SrCo2B2 [Fddd] by r²SCAN => electronic density of states near the Fermi level (within about 0.2 eV) 0.238 states/eV per atom
In2Se3S2 [Cm] by GGA-PBEsol => static relative permittivity 21.4
Ti3Ga [I4/mmm] by r²SCAN => electronic density of states near the Fermi level (within about 0.2 eV) 0.846 states/eV per atom, average electron speed at the Fermi level 2.746 10⁵ m/s
NiAs-type BaO [P6_3/mmc], (11-20)-plane biaxial strain: -2.4% by revM06 => calculated band gap 5.38 eV [experiment: unstrained BaO (Fm-3m): band gap 3.95 eV]
NaGaS2 [I-42d] by HSE => m_e* 0.29 m_0
Cs2Rb2NiPdSe4 [Pmm2] by BLYP (remark: doubtful: it includes the strain energy of another functional's geometry) => ΔE_f -0.93 eV/atom
HfZr3Co4Ni4In4 [P-43m] by BLYP (remark: doubtful: it includes the strain energy of another functional's geometry) => ΔE_f -0.23 eV/atom
ScZr5N6 [C2/m], at 4 GPa by PET-OMat-S (machine-learned potential) => cell volume per atom 11.8 Å³ per atom
Pt3AuZn4 [P4/mmm], +1.5% uniaxial strain along [100] by r²SCAN => cell parameter along the c axis 14.02 angstrom, theoretical density 14.81 g/cm³, mean NN distance 2.669 angstrom, minimum first-shell coordination distance d_min of Zn 2.645 angstrom, longest Zn bond length in the first coordination shell 2.915 angstrom, mean ε_trans -0.570 %
Cs4Au2PSb [Amm2] by r²SCAN => m_e* 0.47 m_0
In2HfSiO7 [Cm] by evGW@r2SCAN => calculated band gap 5.51 eV
Sr3Mg3In2Ga [P-62m] by PET-OMAD-S (machine-learned potential) => shear modulus (VRH average) 13.40 GPa, Young's modulus (Voigt–Reuss–Hill average) 35.24 GPa, C11 43.24 GPa, C12 23.14 GPa, C13 28.79 GPa, C33 37.12 GPa
BaLuTe2Br [P4/mmm] by WC => C13 14.90 GPa, C33 101.3 GPa, C44 13.91 GPa, Poisson's ratio ν_H in the Hill approximation 0.280, isotropic aggregate V_P 3.432 km s⁻¹, transverse sound velocity v_t of the polycrystalline aggregate 1.898 km s⁻¹
C21H12OTe2 [P2/c] by rVV10 (remark: doubtful: the cells may differ in a second way, such as a distortion that only some of them made, so their differences needn't come from the stated change) => lowest optical phonon frequency at Γ (imaginary shown as negative) 20.59 1/cm
Pt5Ni4Ag [P4/mmm] by GGA-PBEsol => electronic density of states near the Fermi level (within about 0.2 eV) 1.364 states/eV per atom, spin polarization near E_F -37.10 %, maximum local spin moment 0.660 μB, MAE per atom (> 0 for easy axis) 0.354 meV/atom, MAE per unit volume (positive for easy-axis anisotropy) 4.232 MJ/m³, orbital moment of the most magnetic element 0.014 μB
MnFe2Al [P4/mmm] by r²SCAN (remark: doubtful) => shear modulus (VRH average) 45.63 GPa, Young's modulus (Voigt–Reuss–Hill average) 124.4 GPa, C11 169.4 GPa, C12 167.5 GPa, C13 108.5 GPa, C33 259.4 GPa
Li2CaPbCl6 [R3], uniaxial strain ε = +1.5% along [0001] by GGA-PBEsol => strain-induced change in total energy 0.302 meV/atom, uniaxial normal stress (compression negative) 0.363 GPa
Al2Se3 [Pna21], at 3 GPa by HSE => calculated minimum direct band gap 1.841 eV [experiment: Al2Se3 (defect wurtzite, P63mc) at ambient pressure: band gap 3.1 eV (300 K)]
SrY2H8 [P4/mmm] by vdW-DF-C09 => ΔE_f -0.52 eV/atom
Mg4RhAu [Cmmm] by GGA-PBEsol => electronic density of states near the Fermi level (within about 0.2 eV) 0.402 states/eV per atom
P9Se4S2 [P-1] by PET-OMAD-S (machine-learned potential) (remark: without LO-TO splitting) => top zone-centre optical mode 493 1/cm
Fr2NaLiTe2 [P-4m2] by GGA-PBEsol => calculated band gap 1.76 eV
CaLaMg4Cu4 [P-1], fixed CaScMg4Cu4 cell by GGA-PBEsol => electronic density of states near the Fermi level (within about 0.2 eV) 0.492 states/eV per atom
PbHgSe2 [P4/mmm] by PET-OMat-S (machine-learned potential) => cell volume per atom 28.0 Å³ per atom
LaCrC2 [Amm2], FM configuration by GGA-PBEsol => total magnetic moment per atom 0.29 μB per atom
orthorhombic ZnSiN2 by DFT-LDA => calculated band gap 3.38 eV
KZrCl3 [P6_3/mmc] by TM => cell volume per atom 25.5 Å³ per atom
YSe [Pm-3m] by GGA-PBEsol => calculated band gap 0.00 eV [experiment: YSe (Fm-3m): band gap 0 eV (a metal, no gap)]
MnPd [P4/mmm], +1.5% uniaxial strain along [001] by optB86b-vdW => cell volume per atom 14.3 Å³ per atom [experiment: unstrained MnPd (P4/mmm): volume 14.84 Å³/atom (diffraction)]
AuCu2Mg [I-4m2] by r²SCAN => lattice parameter a 3.860 angstrom, cell parameter along the c axis 7.725 angstrom, theoretical density 10.05 g/cm³, mean NN distance 2.729 angstrom
Pd3In2Sn3 [R-3m] by HSE => cell volume per atom 20.6 Å³ per atom
MgCuAgZn6 [Cm], +1.5% biaxial strain in the (010) plane by SevenNet-l3i5 (machine-learned potential) => cell volume per atom 15.4 Å³ per atom